| compound | symmetry | functional | V/N [Å3/atom] | measured |
|---|---|---|---|---|
| SnHfO$_4$ | Pmmm | SevenNet-0 (machine-learned potential) | 12.6 | - |
| CuNiCo$_3$ | Imm2 | EAM (force field) | 11.2 | - |
| zinc blende CdS | F$\bar{4}$3m | PBE+D3 | 25.0 | volume = 24.81 Å³/atom (diffraction) |
| SnSi$_2$O$_6$ | C222 | PBEsol | 16.3 | - |
| WCaBa$_2$O$_6$ | I4/m | r2SCAN+rVV10 | 14.7 | volume = 14.76 Å³/atom (diffraction) |
| MoW$_2$ | C2/m | PET-OMat-S (machine-learned potential) | 16.0 | - |
| W4S5Se3 | Cm | MACE-MPA-0+D3(BJ) (machine-learned potential) | 18.5 | - |
| CuAu-I GaAlAs$_2$ | - | PET-OMAD-S (machine-learned potential) | 22.8 | - |
| NbV$_2$C$_3$ | P$\bar{3}$m1 | RPBE | 9.9 | - |
| SnSSe | P$\bar{6}$m2 | rVV10 | 24.4 | - |
| WP | I4$_1$md | SevenNet-l3i5 (machine-learned potential) | 14.4 | WP (Pnma): volume = 14.39 Å³/atom (diffraction) |
| NiTiSi$_2$ | Pmn2$_1$ | PBEsol | 12.7 | - |
| LuScS2 | P4/mmm | r2SCAN | 18.6 | - |
| Cd$_2$AsI | P3m1 | PBE+D3(BJ) | 33.2 | - |
| B1 CdO | - | PBE+D3(BJ) | 13.4 | volume = 12.95 Å³/atom (diffraction) |
| Bi$_2$PCl$_2$I | Pmn2$_1$ | SevenNet-l3i5+D3(BJ) (machine-learned potential) | 30.7 | - |
| Ta2O5 | C2/m | PBEsol | 13.3 | Ta2O5 (Pmmm): volume = 12.73 Å³/atom (diffraction) |
| BiSbTe3 | C2/m | PBE+D3(BJ) | 32.6 | - |
| ThHfSi$_2$O$_8$ | I$\bar{4}$m2 | PBEsol | 12.0 | - |
| ZnCdSe$_2$ | Pmc2$_1$ | r2SCAN | 25.7 | - |
| V$_2$ScK$_2$CsO$_8$ | P$\bar{3}$m1 | PBE | 16.7 | - |
| TaScO$_4$ | C2/m | PBE | 14.0 | - |
| RbLuOS | R3m | MACE-MPA-0 (machine-learned potential) | 21.0 | - |
| Sb$_2$SeTe$_2$ | R3m | PBE+D3(BJ) | 29.4 | Sb2SeTe2 (R-3m): volume = 30.32 Å³/atom (302 K, diffraction) |